Computed values

crystal  space group  system  observed  theory  V/N [Å3/atom]
tetragonal tantalum  P4₂/mnm, #136  -  Ta (P-421m): volume 18.44 Å³/atom (295 K, diffraction)  EAM (force field)  18.2
zinc-blende SiGe  F-43m  -1.6% biaxial strain in the (001) plane  -  Tersoff (force field)  20.9
PbHgS₂  Amm2, #38  -  -  vdW-DF-cx  24.0
WS2  P63/mmc  +1.5% uniaxial strain along [1-100]  unstrained WS2 (P63/mmc): volume 17.68 Å³/atom (diffraction)  PET-OMat-S+D3(BJ) (machine-learned potential)  17.8
TiVCo₂Si₂  Pmc2₁, #26  -  -  GGA-PBE  12.5
AgTlTe  Pnma, #62  -  volume 27.63 Å³/atom (diffraction)  MACE-MPA-0 (machine-learned potential)  29.4
AgAuS  Pnma, #62  -  -  AM05  19.5
MnGa₂SnO₆  P6̄m2, #187  -  -  GGA-PBEsol  11.4